Simulation summary

Crystal & Symmetry & System & measured & Theory & Mean atomic volume [A^3/atom] \\
\hline
CsCl-type RuNb & - & - & volume = 16.14 Å³/atom (diffraction) & r²SCAN+rVV10 & 15.9 \\
diantimony pentoxide (Sb$_{2}$O$_{5}$) & P2$_{1}$/c & at 10 GPa & Sb2O5 (C2/c) at ambient pressure: volume = 11.37 Å³/atom (diffraction) & PBEsol & 10.8 \\
Mo5Cr2 & Fmmm & +2% biaxial strain in the (001) plane & - & PBEsol & 14.5 \\
Mg$_{4}$ScNbO$_{8}$ & I$\bar{4}$ & - & - & SevenNet-l3i5 (machine-learned potential) & 13.9 \\
W$_{2}$TiMoSe$_{8}$ & Pmm2 & +2% biaxial strain in the (010) plane & - & GFN1-xTB (tight binding) & 19.6 \\
SiWO$_{5}$ & I4mm & at 1.5 GPa & - & PET-OMAD-S (machine-learned potential) & 14.6 \\
cubic gallium(III) arsenide & - & +1% biaxial strain in the (110) plane & unstrained GaAs (F-43m): volume = 22.59 Å³/atom (diffraction) & GFN1-xTB (tight binding) & 24.4 \\
Ga$_{8}$P$_{3}$As$_{5}$ & P2 & -2.25% uniaxial strain along [100] & - & GFN1-xTB (tight binding) & 23.1 \\
KMgSb & P4/nmm & -1% biaxial strain in the (001) plane & unstrained KMgSb (P4/nmm): volume = 31.65 Å³/atom (diffraction) & PET-OMat-S (machine-learned potential) & 32.2 \\
La$_{3}$Ti$_{2}$AlO$_{9}$ & P4/mmm & -1% biaxial strain in the (100) plane & - & PET-MAD-S 1.6 (machine-learned potential) & 11.6 \\
CoZnO$_{2}$ & Cm & - & - & rigid-ion Morse (force field) & 11.8 \\
wurtzite CdS & P63mc & at 3 GPa & CdS (P63mc) at ambient pressure: volume = 25.12 Å³/atom (diffraction) & PBE & 24.8 \\